Computed values

Cd₇Si in P4/mmm, No. 123 (+1% uniaxial deformation along [001]) was studied in GGA-PBEsol (remark: doubtful: the k-mesh, or the interpolation on it, may be too coarse), where its strain energy Es equals 0.301 meV/atom.

VTi₂ZrN₄ in P2/m, No. 10 was studied in GGA-PBEsol, where its ρ equals 6.234 g/cm³, its average nearest-neighbor distance ⟨dNN⟩ equals 2.110 Å, its unit-cell edge length a equals 5.210 Å, its unit-cell parameter b equals 3.029 Å, its c equals 5.264 Å and its angle β between the conventional lattice vectors a and c equals 109.6 degrees.

InAl4P3As2 in R3m (+0.8% biaxial strain in the (0001) plane) was studied in GFN1-xTB (tight binding), where its strain energy Es equals 1.166 meV/atom and its half-trace of the in-plane stress tensor (compression negative) equals 1.039 GPa.

Within GGA-PBEsol, MgZn₅O₆ in R3, No. 146 is found to have a formation energy from the elements of -1.70 eV/atom.

Within GGA-PBEsol, TiTaSi2 in P-6m2 (+1.2% uniaxial strain along [001]) is found to have a D(E) averaged from about 0.2 eV below to about 0.2 eV above EF of 0.432 states/eV per atom and a mean carrier speed at the Fermi energy of 6.388 10⁵ m/s.

MnS in Cmc2₁, No. 36 (+0.75% uniaxial deformation along [100]) was studied in GGA-PBEsol, where its atomic volume equals 19.4 Å3/atom. In the lab, unstrained MnS (F-43m) shows a volume of 21.95 Å³/atom (diffraction).

Within GGA-PBE, TaSbO₅ in Cmcm, No. 63 (4.5 GPa) is found to have a largest Sb–ligand distance in the first coordination shell of 1.923 Å and a ΔV/V of -6.288 %.

Within SevenNet-l3i5 (machine-learned potential), kappa-Fe₃AlC in Pm-3m, No. 221 is found to have an atomic volume of 10.6 Å3/atom.

Within LDA, PbGe₅C₂ in P3m1, No. 156 (1 GPa) is found to have a calculated Eg of 0.00 eV.

Mg₂Pb in Fm-3m, No. 225 was studied in PET-OMat-S (machine-learned potential), where its min. optical phonon freq. at Γ (imag. as negative) equals 160.4 1/cm.

L12 TaCo₃ (+0.75% equibiaxial strain in (110)) was studied in GGA-PBEsol, where its atomic volume equals 11.8 Å3/atom. In the lab, unstrained TaCo3 (Pm-3m) shows a volume of 12.36 Å³/atom (diffraction).

zinc blende CdTe (2 GPa) was studied in GGA-PBEsol (remark: doubtful), where its εs equals 11.5. Experimentally, CdTe (zincblende, F-43m) at ambient pressure has a static permittivity of 10.2 (300 K).

Within r²SCAN, MoWO4 in Pc is found to have a calculated Eg of 0.00 eV.

NbW₂MoSe₈ in Pmm2, No. 25 (-2.25% equibiaxial strain in (010), other strain components zero) was studied in PBE+D3(BJ), where its calculated Eg equals 0.00 eV.

NiPS3 in C2/m (+2% biaxial strain in the (001) plane) was studied in PBE+D3(BJ), where its unit-cell edge length a equals 5.862 Å, its unit-cell parameter b equals 10.16 Å, its c equals 6.407 Å, its ρ equals 3.393 g/cm³, its average nearest-neighbor distance ⟨dNN⟩ equals 2.128 Å and its shortest P nearest-neighbour distance equals 2.052 Å. In the lab, NiPS3 (C2/m) shows a = 5.812 Å (on the paper's own axes).

fluorite TiO₂ in Fm-3m, No. 225 was studied in r²SCAN, where its formation energy from the elements equals -3.10 eV/atom. Measurements on TiO2 (phase not stated) find a formation enthalpy of -944.7 kJ/mol (298 K).

CoCr₂O₄ in F-43m, No. 216 (-0.75% equibiaxial strain in (111)) was studied in rigid-ion Morse (force field), where its strain energy Es equals 1.245 meV/atom and its half-trace of the in-plane stress tensor (compression negative) equals -2.554 GPa.

Within GGA-PBEsol, Al₂GeSiO₇ in Cm, No. 8 is found to have a calculated Eg of 3.52 eV.

SnSi₂CGe₂ in Imm2, No. 44 (+1.2% equibiaxial strain in (001)) was studied in PET-OMat-S (machine-learned potential), where its atomic volume equals 19.9 Å3/atom.

Ag₄WO₄ in I4/mmm, No. 139 was studied in r²SCAN, where its calculated minimum vertical band gap equals 1.242 eV.

Within GGA-PBE, TiC in P63/mmc is found to have a ρ of 4.095 g/cm³, an average nearest-neighbor distance ⟨dNN⟩ of 2.087 Å, a unit-cell edge length a of 3.614 Å, a c of 4.292 Å and a mean distance between the titanium site and the 4 closest atoms of 2.102 Å. Experiment gives it a = 3.06 Å (hexagonal martensite, deformation-induced martensite). Experiment gives TiC (face-centred cubic, Fm-3m) a density of 4.93 g/cm³ (298 K).

CdSiP₂ in P3m1, No. 156 was studied in HSE06, where its calculated Eg equals 0.00 eV. Experimentally, CdSiP2 (I-42d) has a band gap of 2.2 eV.

NbTaAl₆ in C2/m, No. 12 was studied in GGA-PBEsol, where its atomic volume equals 15.6 Å3/atom.

WMoSe₂Te₂ in P-6m2, No. 187 (-1.2% equibiaxial strain in (0001)) was studied in PBE+D3(BJ), where its ε⊥ (normal to the (0001) plane) equals 0.505 %.

LaIrGe in I41md was studied in SevenNet-l3i5 (machine-learned potential), where its c44 equals 13.91 GPa, its VRH Poisson's ratio equals 0.414, its vL (polycrystal) equals 3.663 km/s, its vt (polycrystal) equals 1.404 km/s and its Debye temperature from elastic constants equals 166.3 K.

Within GGA-PBEsol, Sn₄Ge₉C₃ in P3m1, No. 156 is found to have a min. optical phonon freq. at Γ (imag. as negative) of 24.33 1/cm.

Within GGA-PBE, GaAlBN₃ in P3m1, No. 156 is found to have an atomic volume of 9.5 Å3/atom.

LiNbO3-type InFeO₃ in R3c, No. 161 (+2% equibiaxial strain in (11-20)) was studied in SevenNet-l3i5 (machine-learned potential) (remark: not the ground state), where its strain energy Es equals 6.523 meV/atom and its half-trace of the in-plane stress tensor (compression negative) equals 4.329 GPa.

Within GFN1-xTB (tight binding), LiW₃S₆ in P-3m1, No. 164 is found to have an atomic volume of 15.6 Å3/atom.

GeSi15 in Amm2 (-0.8% biaxial strain in the (010) plane) was studied in Tersoff (force field), where its atomic volume equals 20.0 Å3/atom.

c-ZrO₂ was studied in GGA-PBEsol, where its formation energy from the elements equals -3.49 eV/atom. Measurements on ZrO2 (baddeleyite, P21/c) find a formation enthalpy of -258.2 kcal/mol.

Within r²SCAN, TaMo₂N₃ in P-6m2, No. 187 is found to have an atomic volume of 10.2 Å3/atom.